First-principles data

At the BEEF-vdW level, neutral V_Pt in Pt₂Te₃ (R3̄c, #167) (30-atom cell) shows an electronic density of states near the Fermi level (within about 0.4 eV) of 0.486 states/eV per atom.

According to GGA-PBEsol, Ti_Mo in MoV₃ (Fm3̄m, #225) (1 in 8) has an electronic density of states near the Fermi level (within about 0.4 eV) of 1.398 states/eV per atom.

According to BEEF-vdW, a neutral Ni vacancy in ScNi4Au (F-43m) (24-atom cell) has an electronic density of states near the Fermi level (within about 0.4 eV) of 1.069 states/eV per atom, a near-EF spin polarization of -21.22 %, a total magnetization of the cell of 3.141 Bohr magnetons and a largest on-site spin moment of 0.307 Bohr magnetons.

At the LDA level, a neutral H interstitial in Mo3ReS4Se4 (Pmm2) (24-atom cell) shows an electronic density of states near the Fermi level (within about 0.4 eV) of 0.416 states/eV per atom.

According to LAK, neutral antisite vanadium on the niobium sublattice in V₄NbTi (F4̄3m, #216) (24-atom cell) has an electronic density of states near the Fermi level (within about 0.4 eV) of 1.750 states/eV per atom.

At the rMS-RPBEl level, neutral Rh_Hf in Al₃Rh₂Hf₃ (P6̄2m, #189) (24-atom cell) shows an electronic density of states near the Fermi level (within about 0.4 eV) of 0.527 states/eV per atom.

According to HSE06, Sn₃In₃Se₈ (R3̄m, #166) has an electronic density of states near the Fermi level (within about 0.4 eV) of 0.332 states/eV per atom.

At the GGA-PBEsol level, Hf_Nb in PdFe₂Nb₈Sb₄ (C2, #5) (1 in 16) shows an electronic density of states near the Fermi level (within about 0.4 eV) of 0.789 states/eV per atom.

At the r²SCAN+D3(BJ)-ATM level, Y_Ru in modified-fluorite ruthenium(IV) oxide (1 in 8) shows an electronic density of states near the Fermi level (within about 0.4 eV) of 0.564 states/eV per atom.

At the BLYP level, paramelaconite (Cu₄O₃) shows an electronic density of states near the Fermi level (within about 0.4 eV) of 0.420 states/eV per atom, a near-EF spin polarization of 7.90 % and a largest on-site spin moment of 0.299 Bohr magnetons. Experiment gives it an ordered moment of 0.46 μB (for Cu, on Cu²⁺, the only magnetic site, by neutron diffraction, on a natural single crystal).

At the r²SCAN level, Pt substituting for Co (site 1 of 2) in Fe5Co3B8 (Cm) (1 in 6) (remark: doubtful) shows an electronic density of states near the Fermi level (within about 0.4 eV) of 0.536 states/eV per atom, a near-EF spin polarization of -28.90 %, a total magnetization of the cell of 16.39 Bohr magnetons and a largest on-site spin moment of 2.238 Bohr magnetons.

According to r²SCAN+rVV10+SOC, a vanadium substitutional on niobium (site 1 of 2) in Nb₂HfSi₂C₅ (Cm, #8) (1 in 6) has an electronic density of states near the Fermi level (within about 0.4 eV) of 0.328 states/eV per atom.